When BeTiB (space group Pnma, #62) is calculated with PBE, the net magnetic moment μ is 0.00 μB per atom.
We ran PBE on Fe13La2Si4 (space group R3m, #160) and found that its largest site-resolved magnetic moment is 2.21 μ_B, its μ_0M_s is 1.09 T, its abs(P(E_F)) is 14 % and its energy gain of the FM state over the most stable alternative spin configuration is 47 meV per magnetic atom.
In experiments on LiAlO2 (phase not stated), the Debye temperature is 676 K (calorimetric, low-temperature heat capacity). When lithium aluminate (space group P63mc, #186) is calculated with r²SCAN, from the elastic constants, the polycrystalline longitudinal sound velocity is 8.35 km s⁻¹, the shear-wave speed in the polycrystal is 4.31 km s⁻¹ and the θ_D from the elastic constants C_ij is 592 K.
We ran r²SCAN on FeBaNaF5 (space group I4/mmm, #139) and found that its net magnetic moment μ is 0.00 μB per atom.
We ran r²SCAN on Nb4MoFeB2 (space group I4/mcm) and found that its net magnetic moment μ is 0.00 μB per atom.
Experiment gives SrO (Fm-3m) a volume of 14.99 Å³/atom (diffraction). We ran r²SCAN on strontium oxide (space group P3m1, #156) and found that its V/N is 19.1 Å3/atom.
When BeIr5Sc2B2 (space group P4/mbm, #127) is calculated with r²SCAN, the mass density is 14.16 g/cm^3, the E_hull (compound itself excluded from the hull) is -51 meV atom⁻¹, the E_coh per atom is 6.87 eV atom⁻¹ and the N(E_F) is 0.30 per eV per atom.
When IrOs3Y2 (space group P63/mmc, #194) is calculated with PBE, the mass density is 14.37 g/cm^3, the E_hull (compound itself excluded from the hull) is -12 meV atom⁻¹, the E_coh per atom is 7.26 eV atom⁻¹ and the N(E_F) is 0.88 per eV per atom.
When Cr2NbWO8 (space group Cm) is calculated with HSE06, the calculated electronic band gap is 1.38 eV.
When Ni3CuO6 (space group R3, #146) is calculated with r²SCAN, the mass density is 6.18 g/cm^3, the E_hull (compound itself excluded from the hull) is 15 meV atom⁻¹, the E_coh per atom is 4.45 eV atom⁻¹ and the N(E_F) is 0.22 per eV per atom.
When Pb3W2Tc2O13 (space group P1) is calculated with r²SCAN, the net magnetic moment μ is 0.00 μB per atom.
We ran PBE on Rh7MgH2 (space group Fm-3m, #225) (element: H) and found that its energy above hull after full H removal is -13 meV atom⁻¹.
We ran r²SCAN+rVV10 on Rb3SiS3 (space group C2/m, #12) and found that its mass density is 3.03 g/cm^3, its E_hull (compound itself excluded from the hull) is -13 meV atom⁻¹ and its E_coh per atom is 3.71 eV atom⁻¹.
When K4O3 (space group P4/mbm, #127) is calculated with PBE, the formation enthalpy is -1.01 eV atom⁻¹.
When VCrF5 (space group C2/c, #15) is calculated with r²SCAN+U, the degree of spin polarisation of a current flowing in the best direction is 0.0 %, the maximum altermagnetic splitting ΔE_max is 0.00 eV, the average AM spin splitting is 0.000 eV and the altermagnetic (AM) stabilisation energy ΔE = min(E_non-AM) − min(E_AM) is -6.6 meV per magnetic atom.
We ran HSE06 on Zn3LaN3 (space group P63/mmc, #194) and found that its calculated smallest direct band-gap energy E_g,dir is 1.90 eV, its mass density is 6.69 g/cm^3 and its E_hull (compound itself excluded from the hull) is 40 meV atom⁻¹.